DFT results

Within vdW-DF-cx, In2GeO (I-42d) is found to have a near-Fermi-level density of states (DOS, window half-width ≈ 0.2 eV) of 0.121 states/eV per atom.
Within PBEsol+DMFT, 1T-vanadium diselenide (biaxially strained by -1.6% in the (0001) plane) is found to have a calculated bandgap energy of 0.00 eV.
Within r²SCAN+rVV10, Mg2AlNbO6 (Fm-3m) is found to have a calculated minimum vertical band gap of 2.456 eV.
Within DFT (r2SCAN), BaPtO3 (P63mc) is found to have a formation energy of -1.72 eV/atom.
Within SevenNet-l3i5 (machine-learned potential), Fe8B3C (P422) is found to have a formation energy of -0.25 eV/atom.
Within HSE12s, AlB2-type ScZn2 is found to have a lowest zone-centre optic mode frequency (negative when imaginary) of 113.5 cm-1.
Within DFT (PBEsol), AgRb2GaF6 (P-3m1) is found to have an isotropic shear modulus μ (Hill approximation) of 8.80 GPa, a Young's modulus (Voigt–Reuss–Hill average) of 22.49 GPa, a second-order elastic constant C11 of 29.80 GPa, a second-order elastic constant C12 of 9.56 GPa and a second-order elastic constant C13 of 2.78 GPa.
Experiment gives CaPb3 (Pm-3m) a band gap of 0 eV (L1_2, a metal, no gap). CaPb3 (Pm-3m) was studied in r²SCAN-L, where its calculated bandgap energy equals 0.00 eV.
Within DFT (r2SCAN), HfPtPdCu (I-4m2) is found to have a formation energy of -0.80 eV/atom.
Within DD-r²SCANH, Li3Cl2At (Imm2) is found to have a calculated minimum vertical band gap of 5.843 eV.
Within hybrid DFT (HSE06), ZnTl2SiSe4 (I-42m) is found to have a calculated minimum vertical band gap of 1.169 eV.
NbRu2Ga (Fm-3m) (constrained to the VRu2Ga lattice) was studied in DFT (PBEsol), where its near-Fermi-level density of states (DOS, window half-width ≈ 0.2 eV) equals 0.082 states/eV per atom.
2H-NbSe2 (P63/mmc) (+3% biaxial strain in the (0001) plane) was studied in r²SCAN+D3(BJ) (remark: without LO-TO splitting), where its ω_max(Γ) equals 276 cm-1.
Within r²SCAN+D3(BJ), BeZn3S4 (I-42m) (remark: doubtful: it includes the strain energy of another functional's geometry) is found to have a formation energy of -1.08 eV/atom.
CdAsS2Br (C2/m) was studied in hybrid DFT (HSE06), where its calculated bandgap energy equals 1.75 eV.
W2GeSi3 (Cm) was studied in DFT (LDA), where its near-Fermi-level density of states (DOS, window half-width ≈ 0.2 eV) equals 0.114 states/eV per atom.
Measurements on unstrained AlN (P63mc) find a volume of 10.43 Å³/atom (diffraction). zincblende aluminum nitride (-0.75% uniaxial deformation along [111]) was studied in DFT (LDA), where its V/N equals 10.2 Å³/atom.
Within DFT (PBEsol), Sc4InAlN6 (C2/m) is found to have a transverse wave speed cT in a polycrystalline solid of 5.268 km/s and an elastic-constant Debye temperature TD of 782.1 K.
Within HSE06+D3(BJ), WSTe (R3m) (+2% equibiaxial strain in (0001), other strain components zero) is found to have a calculated bandgap energy of 0.61 eV.
BaLa2Pt3Sn3 (R32) was studied in PET-MAD-S 1.6 (machine-learned potential), where its formation energy equals -0.99 eV/atom.
Within DFT (PBEsol), ScInSe2O6F2 (Pm) is found to have a calculated bandgap energy of 3.53 eV.
Within DFT (PBEsol), CsAcSe2 (R-3m) is found to have a calculated bandgap energy of 2.27 eV.
Ca4IrRhAg2N2 (I4/mmm) was studied in DFT (r2SCAN), where its V/N equals 19.2 Å³/atom.
Li2ScTlS2Se2 (P1) (-2.25% uniaxial deformation along [010]) was studied in evGW0@r²SCAN, where its calculated minimum vertical band gap equals 3.528 eV.